compound & symmetry & case & measured & method & remark & result \\
\hline
ZnMnBe$_{4}$ & F$\bar{4}$3m & - & - & PET-OMat-S (machine-learned potential) & without LO-TO splitting & highest zone-center phonon 784 cm⁻¹ \\
α-AlF3 & R-3c & - & bulk modulus 53.06 GPa (powder, 295 K, diamond-anvil X-ray diffraction) & PET-OMat-S+D3(BJ) (machine-learned potential) & - & bulk modulus 39 GPa \\
Al$_{2}$PSb & R3m & strained +3.6% in shear between [1$\bar{1}$00] and [11$\bar{2}$0] & - & r2SCAN & - & hole mass (harmonic mean over directions) 0.245 m_e; energy relative to the unstrained cell 4.339 meV/atom; shear stress 1.560 GPa \\
ZnCdW2O6 & R32 & -1.5% biaxial strain in the (0001) plane & - & PBEsol & - & volume 11.0 Å³ per atom \\
chalcopyrite cadmium silicon arsenide & - & - & density 5.12 g/cm³ (chalcopyrite, X-ray density, X-ray diffraction), a = 5.884, c = 10.882 Å (chalcopyrite, 298 K) & PBEsol & - & density 5.067 g/cm³; mean distance to the nearest neighbour 2.435 Å; lattice constant a 5.886 Å; lattice constant c 10.98 Å; mean distance from the Si site to its 4 nearest neighbours 2.371 Å \\
NbTiVO$_{6}$ & Cm & - & - & PBE & - & lattice constant a 14.52 Å; lattice constant b 3.021 Å; lattice constant c 4.814 Å; density 4.527 g/cm³; mean distance to the nearest neighbour 1.948 Å; β of the conventional cell 91.74 ° \\
Cs2MoHgF6 & Fm-3m & - & - & PBE & - & calculated band gap 0.00 eV \\
Ni$_{2}$Co$_{3}$Si$_{10}$ & C2/m & - & - & MACE-MPA-0 (machine-learned potential) & - & formation energy -0.45 eV per atom \\
Cs2Ni2O3F2 & C2/m & - & - & PBE+U & - & lattice constant a 11.82 Å; lattice constant b 8.695 Å; lattice constant c 7.043 Å; β of the conventional cell 91.30 ° \\
Mn$_{2}$PtCu & F$\bar{4}$3m & - & - & AM05 & not the ground state & magnetic moment 1.78 μB per atom \\
B3PAsSb & Cm & - & - & PBEsol & - & formation energy 0.02 eV per atom \\
TlCsHBr & P4mm & - & - & PBE+rVV10L & doubtful: it includes the strain energy of another functional's geometry & formation energy -0.64 eV per atom \\
Ge$_{7}$Sn & P3m1 & +3% equibiaxial strain in (0001) & - & PBE & - & strain normal to the (0001) plane -0.974 % \\
LaLuO$_{3}$ (lanthanum lutetium oxide) & P3m1 & +0.75% [11$\bar{2}$0] uniaxial strain & LaLuO3 (Pnma): optical gap 5.6 eV (at an unstated temperature, on a single crystal) & PBE & - & calculated smallest direct gap 4.304 eV \\
Nb2Cd3P4 & P-43m & - & - & r2SCAN & - & calculated band gap 0.00 eV \\
TaSbO5 & I4mm & - & - & SevenNet-0 (machine-learned potential) & without LO-TO splitting & highest zone-center phonon 996 cm⁻¹ \\
β-silicon tetrabromide & - & +1.5% [001] uniaxial strain & - & rev-vdW-DF2 & - & electron effective mass 0.61 electron masses \\
HfSiC$_{2}$ & P6$_{3}$mc & - & - & PBEsol & - & lattice constant a 3.281 Å; lattice constant c 11.11 Å; density 7.391 g/cm³; mean distance to the nearest neighbour 1.964 Å \\
AlBN2 & P-3m1 & - & - & LDA & - & calculated band gap 2.07 eV \\
SnCO$_{4}$ & C2/m & - & - & PBEsol & - & formation energy -1.11 eV per atom \\
MgGa$_{2}$Se$_{4}$ (magnesium gallium selenide) & I$\bar{4}$2m & - & - & PBE & - & hole mass (harmonic mean over directions) 0.697 m_e \\
LiPtSi & F$\bar{4}$3m & +3% equibiaxial strain in (001) & - & AM05 & - & density of states within about 0.2 eV of the Fermi level 0.442 states/eV per atom; mean Fermi velocity 8.169 10⁵ m/s; energy relative to the unstrained cell 8.953 meV/atom; mean in-plane stress, positive in tension 3.150 GPa \\
δ-molybdenum mononitride & P6$_{3}$mc & -0.75% equibiaxial strain in (0001) & unstrained MoN (hexagonal): density 9.18 g/cm³ (theoretical (full) density); unstrained MoN (hexagonal, P63mc): a = 5.725, c = 5.608 Å (superstructure cell with doubled axes) & PBE & - & lattice constant a 5.703 Å; lattice constant c 5.678 Å; density 9.131 g/cm³; mean distance to the nearest neighbour 2.143 Å; shortest distance from N to its first shell of neighbours 2.126 Å; longest distance from N to its first shell of neighbours 2.222 Å \\
AlGaS$_{3}$ & Cm & - & - & PBE & - & electron effective mass 0.20 electron masses \\
Cr$_{4}$S$_{3}$OBr$_{4}$ & - & 2D slab & - & PBEsol & - & calculated band gap 0.31 eV \\
Mg2PBr & R3m & -3% biaxial strain in the (11-20) plane & - & GW (G₀W₀@PBE) & - & calculated band gap 1.19 eV \\
Co2Si & P63/mmc & - & Co2Si (Pnma): formation enthalpy -123 kJ/mol (powder, 298 K, Knudsen effusion mass spectrometry) & LDA & doubtful: it includes the strain energy of another functional's geometry & formation energy -0.47 eV per atom \\
TiSi$_{3}$C$_{4}$ & P3m1 & at 4.5 gigapascals & - & PBEsol & - & volume 10.7 Å³ per atom \\
Na3Cr6Ag2O12 & P-1 & - & - & r2SCAN & - & largest spin moment on one atom 2.860 μB \\
ScBi$_{2}$SbSe$_{2}$Te$_{4}$ & - & 2D slab & - & PBEsol & - & calculated band gap 0.93 eV \\
CuAg$_{2}$Co & P2/m & +0.8% equibiaxial strain in (010) & - & PBEsol & - & lattice constant a 4.718 Å; lattice constant b 2.646 Å; lattice constant c 4.807 Å; density 9.969 g/cm³; mean distance to the nearest neighbour 2.646 Å; shortest distance from Co to its first shell of neighbours 2.646 Å \\
In3GaN4 & Pm & +3.6% shear strain between [010] and [100] & - & PBEsol & - & lowest optical phonon at the zone centre (negative if imaginary) 84.03 cm⁻¹ \\